Simulation summary

| Compound | Symmetry | Case | experimental value | Theory | Volume [Å³/atom] |
|---|---|---|---|---|---|
| SnMg$_4$SiO$_8$ | F$\bar{4}$3m | -1.6% equibiaxial strain in (001) | - | PBEsol | 10 |
| In$_3$PAs$_2$ | P3m1 | +1.5% equibiaxial strain in (0001) | - | GFN1-xTB (tight binding) | 28 |
| GaInS$_2$ | P4/mmm | - | - | PBE | 21 |
| CuPtTi$_2$ | P4mm | - | - | MACE-MPA-0 (machine-learned potential) | 15 |
| Ga$_3$AlAs$_2$Sb$_2$ | P1 | - | - | PBE | 27 |
| Cu2AgIn | F-43m | - | - | r²SCAN | 15 |
| δ-HfN | - | - | volume 11.53 Å³/atom (diffraction) | r²SCAN | 11 |
| SnPbSr$_2$O$_6$ | C2/m | +4.5% equibiaxial strain in (001) | - | optB88-vdW | 16 |
| SnGe$_3$O$_8$ | C2/m | +1% equibiaxial strain in (001) | - | SevenNet-0 (machine-learned potential) | 11 |
| CuGaTe2 | R3m | - | - | PET-MAD-S 1.6 (machine-learned potential) | 28 |
| SnPbBa$_2$O$_6$ | Fm$\bar{3}$m | external pressure of 6 GPa | - | PBEsol | 14 |
| Ni2GeSi | Pmm2 | +1% uniaxial strain along [100] | - | PBE | 13 |
| Cd$_2$SeTe | P$\bar{4}$m2 | - | - | PBE | 33 |
| Cu$_4$Cd$_3$O$_7$ | Imm2 | - | - | PBEsol | 11 |
| ZnCaSeTe | R3m | - | - | PBE | 26 |
| Pb2HfNbO6 | P4/mmm | -1% uniaxial strain along [100] | - | LDA | 13 |
| Cu$_2$MnBa$_2$O$_5$ | Cmmm | - | - | PBE+U | 16 |
| PbCrP | P2$_1$/c | - | - | PBE | 20 |
| BiSnCuAg | P3m1 | - | - | PBEsol | 22 |
| Ge$_3$Si$_2$C$_7$ | Cm | -1.2% equibiaxial strain in (100) | - | PET-MAD-S 1.6 (machine-learned potential) | 11 |
| Ru$_5$Nb$_2$Ta$_3$ | P4/mmm | -2% equibiaxial strain in (110) | - | PBEsol | 15 |
| La2YTaO7 | Cmmm | at 2.5 GPa | - | PBEsol | 14 |
| HfSn3O8 | P-4m2 | - | - | revPBE | 12 |
| monoclinic MnLi$_2$O$_3$ | - | -1.5% equibiaxial strain in (001) | unstrained MnLi2O3 (C2/m): volume 8.32 Å³/atom (diffraction) | MACE-MPA-0 (machine-learned potential) | 9 |
| PbHfSr$_2$O$_6$ | I4/m | - | - | PBEsol | 14 |
| Ge3Si5 | Pm | - | - | PBEsol | 21 |
| CdLi | Pm$\bar{3}$m | - | - | revPBE | 19 |
| wurtzite AlP | P63mc | - | - | vdW-DF-cx | 21 |
| Ga$_2$BiLuO$_6$ | P4/mmm | - | - | PBEsol | 11 |
| SnCu$_2$S$_3$ | Cc | - | volume 20.06 Å³/atom (293 K, diffraction) | WC | 20 |
| WNbMoC$_3$ | P3m1 | - | - | r²SCAN | 11 |
| AsSI | Pnma | +2% biaxial strain in the (001) plane | - | rev-vdW-DF2 | 28 |